Computed values

Q: What does r²SCAN give for Sc2RuZn2 (I4/mmm)?
A: The atomic volume is 16.9 A^3/atom.

Task: estimate the LDA result for Sr3Ga2SnPb (Imm2).
Answer: DOS near EF (about ±0.2 eV) 0.319 states/eV per atom

Task: estimate the r2SCAN+SOC result for Ti2CN (Pmmn).
Answer: formation enthalpy -1.54 eV/atom

Q: What does PBEsol give for TiIrGe (F-43m) (remark: doubtful)?
A: The dimensionless electron–phonon coupling λel-ph is 1.267 and the 300 K electron mean free path is 0.957 nm.
As measured, TiIrGe (Pnma) has an electron–phonon coupling constant of 0.48 (polycrystal, by McMillan's formula, McMillan formula from Tc and Debye temperature).